First-principles data

MnBaF4 (No. 36), spins ferromagnetic by LAK -> maximum spin magnetic moment on a single atom 4.606 μ_B; vs experiment: MnBaF4 (Cmc21): ordered moment 4.8 μB (for Mn, neutron diffraction)
SnBiSbSe4 (R3m), +1% uniaxial strain along [0001] by revTPSS -> DOS within ~0.2 eV of E_F 0.411 states/eV per atom
ordered Zn0.75Cd0.25Te (No. 186) by LDA (remark: doubtful: it includes the strain energy of another functional's geometry) -> E_f -0.2 eV/atom
B1 NaBr, at 2 GPa by PBE -> cell volume per atom 25 Å³ per atom; vs experiment: NaBr (Fm-3m) at ambient pressure: volume 26.65 Å³/atom (305 K, diffraction)
alpha-ZrSi (Pnma) by PBEsol -> a-axis lattice constant 6.948 angstrom, unit-cell edge length b 3.775 angstrom, lattice constant c 5.280 angstrom, density ρ 5.723 g/cc, mean nearest-neighbour distance 2.589 angstrom, shortest interatomic distance involving Zr 2.719 angstrom; vs experiment: a = 6.968, b = 3.778, c = 5.291 Å (diffraction, on the paper's own axes), density 5.69 g/cm³ (B27, calculated from X-ray cell)
Lu2Si2O7 (No. 12) by PBEsol -> isotropic shear modulus μ (Hill approximation) 66.02 GPa, modulus of elasticity (Hill average) 173.3 GPa, Poisson's ratio (Hill) 0.312, longitudinal wave velocity of the polycrystalline aggregate 6.221 km/s, polycrystalline transverse sound velocity 3.249 km/s; vs experiment: Young's modulus 198 GPa (beta (type C), ceramic, 300 K, nanoindentation)
AlB3N4 (No. 187) by PBE+D3(BJ) -> hole effective mass (harmonic mean over directions) 1.242 m₀
delta-TiH2, -0.75% biaxial strain in the (110) plane by r2SCAN -> DOS within ~0.2 eV of E_F 0.500 states/eV per atom, average Fermi velocity 2.027 10⁵ m/s, strain energy -0.766 meV atom⁻¹, direction-averaged in-plane stress σ_ip (positive for tension) 1.076 GPa